Q: What does revTPSS give for AlFe3 in P6_3/mmc (pressure: 12 GPa)?
A: The magnetic moment per atom is 1.58 Bohr magnetons per atom.
As measured, AlFe3 (Fm-3m) at ambient pressure has a saturation moment per atom of 1.3 μB.

Q: What does optB86b-vdW give for RuSnSr2O6 in I4/m?
A: The density of states within about 0.2 eV of the Fermi energy is 0.501 states/eV per atom, the degree of spin polarisation around E_F is -99.63 % and the maximum site-projected spin moment is 1.375 μB.

Task: estimate the HSE06@PBE result for Ru4GeSi3 in R3 (remark: doubtful: the step to a band edge, which was taken from another method's bands, may not hold here).
Answer: computed minimum direct band gap 0.374 eV

Q: What does DFT (PBE) give for SnAg2BaSe4 in I222 (+1.5% axial strain in the [001] direction)?
A: The lattice parameter a is 7.134 Å, the b is 7.655 Å, the lattice parameter c is 8.699 Å, the calculated density is 5.506 g/cm3, the ⟨d_NN⟩ is 2.682 Å and the shortest center-to-vertex distance in the Ag coordination polyhedron is 2.565 Å.
Experiment gives SnAg2BaSe4 (I222) a = 7.115, b = 7.499, c = 8.338 Å (298 K, diffraction, on the paper's own axes). Experiment gives unstrained SnAg2BaSe4 (orthorhombic, I222) a density of 5.941 g/cm³ (X-ray density).

Q: What does DFT-LDA give for GaTlPAs in Pmm2 (+2% axial strain in the [001] direction)?
A: The strain energy per atom is 1.898 meV atom⁻¹ and the uniaxial normal stress (compression negative) is 1.290 GPa.

Q: What does PET-OMat-S+D3(BJ) (machine-learned potential) give for Cs2ClBr in R-3m?
A: The lowest q = 0 optical phonon frequency ν_opt (minus sign if imaginary) is 46.26 cm-1.

Task: estimate the PET-MAD-S 1.6 (machine-learned potential) result for Al2Th3 in P4/mbm.
Answer: E_f -0.32 eV atom⁻¹

Q: What does hybrid DFT (HSE06) give for Zn2SSe in P3m1?
A: The computed minimum direct band gap is 2.646 eV.

Task: estimate the MACE-MPA-0 (machine-learned potential) result for β-Si3N4 in P6_3/m (-2.4% biaxial strain parallel to (0001), zero out-of-plane strain).
Answer: strain energy per atom 23.53 meV atom⁻¹ and average in-plane stress (σ_xx + σ_yy)/2 (tensile > 0) -15.51 GPa

Q: What does r²SCAN+rVV10 give for In3GaSe3S in P3m1?
A: The cell volume per atom is 27.4 Å³ per atom.

Task: estimate the DFT-LDA result for LiSbO2 in P4mm.
Answer: cell volume per atom 13.8 Å³ per atom

Task: estimate the DFT (PBE) result for Al4ZrBaGe4 in P2/m (biaxially strained by -0.5% in the (001) plane) (remark: doubtful).
Answer: strain energy per atom 0.279 meV atom⁻¹